First-principles data

Crystal	Symmetry	Case	experiment	Theory	Remark	Result
monoclinic HfO₇Si₂Sn	#5	Ge substitutional on Si (Ge_Si), 25% Ge doping	-	HSE	doubtful: the cells may differ in a second way, such as a distortion that only some of them made, so their differences needn't come from the stated change	calculated largest spacing between adjacent energy levels near the Fermi level 4.147 eV; calculated energy of the lowest unoccupied state relative to the highest occupied state 4.147 eV
tetragonal O₄Sn₂Ti	#135	Br substitutional on O (Br_O) (next to 1 Sn and 2 Ti), 1 of 16 replaced	undoped O4Sn2Ti (P42/mbc): band gap = 1.5 eV (powder, surface photovoltage spectroscopy)	r2SCAN+D3(BJ)-ATM	doubtful	calculated largest spacing between adjacent energy levels near the Fermi level 0.610 eV
BiIO4	Pca21	-	optical gap = 3.27 eV (indirect, hydrothermal photocatalyst powder, UV-vis diffuse reflectance Tauc)	HSE06+D3(BJ)	-	calculated largest spacing between adjacent energy levels near the Fermi level 3.584 eV; calculated energy of the lowest unoccupied state relative to the highest occupied state 3.584 eV
Na2CdSnCl6	R3	-	-	HSE	-	calculated largest spacing between adjacent energy levels near the Fermi level 3.752 eV; calculated energy of the lowest unoccupied state relative to the highest occupied state 3.752 eV
tetragonal AsBeHSr	#129	neutral missing Be atom (V_Be), periodic cell with 32 atoms	-	MVS	-	calculated largest spacing between adjacent energy levels near the Fermi level 1.684 eV; calculated energy of the lowest unoccupied state relative to the highest occupied state 0.000 eV
orthorhombic LaN₂OTa	#26	neutral missing Ta atom (V_Ta), periodic cell with 40 atoms	undoped LaN2OTa (perovskite): optical gap = 2.0 eV (powder, from absorption onset wavelength, diffuse reflectance)	GGA-PBEsol	-	calculated largest spacing between adjacent energy levels near the Fermi level 1.044 eV; calculated energy of the lowest unoccupied state relative to the highest occupied state 0.000 eV
Mg2AsPO7	Cm	neutral O vacancy (site 2 of 5), 55-atom cell	-	HSE	-	calculated largest spacing between adjacent energy levels near the Fermi level 5.735 eV; calculated energy of the lowest unoccupied state relative to the highest occupied state 5.735 eV
ZrSiC2	P3m1	-	-	r2SCAN+D3(BJ)-ATM+SOC	-	calculated largest spacing between adjacent energy levels near the Fermi level 1.106 eV; calculated energy of the lowest unoccupied state relative to the highest occupied state 1.106 eV
trirutile O₆Ta₂V	-	Mo substitutional on Ta (Mo_Ta), 1 of 8 replaced	-	r2SCANh	not the ground state; doubtful: the moment doesn't fit the electron count, so bands are partly filled on this k-mesh	calculated largest spacing between adjacent energy levels near the Fermi level 0.438 eV; calculated energy of the lowest unoccupied state relative to the highest occupied state 0.000 eV; net spin magnetisation per cell 8 μB; largest atomic spin magnetic moment 2.331 μB
orthorhombic thallium cadmium trichloride	#74	Br substitutional on Cl (Br_Cl) (site 2 of 2), 1 of 18 replaced	-	r2SCAN0	-	calculated largest spacing between adjacent energy levels near the Fermi level 4.468 eV; calculated energy of the lowest unoccupied state relative to the highest occupied state 4.468 eV
Gd2Hf2O7	Fd-3m	In substituting for Hf, 1 in 8	-	HSE	-	calculated largest spacing between adjacent energy levels near the Fermi level 4.490 eV; calculated energy of the lowest unoccupied state relative to the highest occupied state 0.000 eV; net spin magnetisation per cell 55 μB; largest atomic spin magnetic moment 6.846 μB
Mg5Cd3S8	P-4	neutral Mg interstitial, 32-atom cell	-	PBE0	-	calculated largest spacing between adjacent energy levels near the Fermi level 2.081 eV; calculated energy of the lowest unoccupied state relative to the highest occupied state 1.513 eV
chalcopyrite ZnGeAs2	I-42d	Si substituting for Ge, 1 in 10	undoped ZnGeAs2 (I-42d): band gap = 1.15 eV	HSE	-	calculated largest spacing between adjacent energy levels near the Fermi level 1.149 eV; calculated energy of the lowest unoccupied state relative to the highest occupied state 1.149 eV
rhombohedral Ca₃MnO₆Zn	#167	Cu substitutional on Zn (Cu_Zn), 1 of 4 replaced	-	GGA-PBEsol	not the ground state	calculated largest spacing between adjacent energy levels near the Fermi level 0.833 eV; calculated energy of the lowest unoccupied state relative to the highest occupied state 0.833 eV
monoclinic Cl₆Hg₃S₂Zr	#14	-	-	HSE	doubtful	calculated largest spacing between adjacent energy levels near the Fermi level 3.952 eV; calculated energy of the lowest unoccupied state relative to the highest occupied state 3.952 eV
tetragonal cesium tribromocuprate(II)	#139	neutral missing Cu atom (V_Cu) (4-fold site), periodic cell with 30 atoms	undoped CsCuBr3 (orthorhombic, face-sharing octahedral dimers, C2221): band gap = 1.8 eV (powder, 300 K, diffuse reflectance UV-Vis)	HISS	doubtful: the moment doesn't fit the electron count, so bands are partly filled on this k-mesh	calculated largest spacing between adjacent energy levels near the Fermi level 2.331 eV; calculated energy of the lowest unoccupied state relative to the highest occupied state 0.000 eV; net spin magnetisation per cell 3.5 μB; largest atomic spin magnetic moment 0.507 μB
tetragonal Cu₂HgSnTe₄	#121	-	-	HSE	-	calculated largest spacing between adjacent energy levels near the Fermi level 0.500 eV; calculated energy of the lowest unoccupied state relative to the highest occupied state 0.500 eV
AgNO3	R-3c	Cd substituting for Ag, 1 in 6	-	HSE	-	calculated largest spacing between adjacent energy levels near the Fermi level 3.046 eV; calculated energy of the lowest unoccupied state relative to the highest occupied state 0.000 eV
YAgW2O8	C2/m	neutral Ag-on-W antisite (4-fold site), 24-atom cell	-	RS-DDH	doubtful: the run may have ended in a false, metastable or unconverged electronic or spin state	calculated largest spacing between adjacent energy levels near the Fermi level 2.169 eV; calculated energy of the lowest unoccupied state relative to the highest occupied state 0.000 eV
monoclinic Al₂Cu₃GaSe₆	#5	As substitutional on Se (As_Se) (site 4 of 6), 1 of 12 replaced	-	HSE	-	calculated largest spacing between adjacent energy levels near the Fermi level 1.510 eV; calculated energy of the lowest unoccupied state relative to the highest occupied state 0.000 eV
cubic CaSiO3 perovskite	Pm-3m	Y substituting for Ca, 12.5% Y	-	DD-RSH-CAM	doubtful: the cell's symmetry or starting geometry may have kept it from a lower structure	calculated largest spacing between adjacent energy levels near the Fermi level 6.395 eV
tetragonal AsGa₄Sb₃	#121	Sn substitutional on As (Sn_As), 1 of 4 replaced	undoped GaAs0.25Sb0.75 (alloy, F-43m): band gap = 0.68 eV (polycrystal, 300 K, optical)	HSE	-	calculated largest spacing between adjacent energy levels near the Fermi level 0.469 eV; calculated energy of the lowest unoccupied state relative to the highest occupied state 0.000 eV
orthorhombic Ag₂AlBiS₄	#31	Pb substitutional on Ag (Pb_Ag), 1 of 8 replaced	-	r2SCAN+SOC	-	calculated largest spacing between adjacent energy levels near the Fermi level 0.871 eV; calculated energy of the lowest unoccupied state relative to the highest occupied state 0.000 eV
trigonal Al₂NP	#156	-	-	HSE	-	calculated largest spacing between adjacent energy levels near the Fermi level 0.565 eV; calculated energy of the lowest unoccupied state relative to the highest occupied state 0.565 eV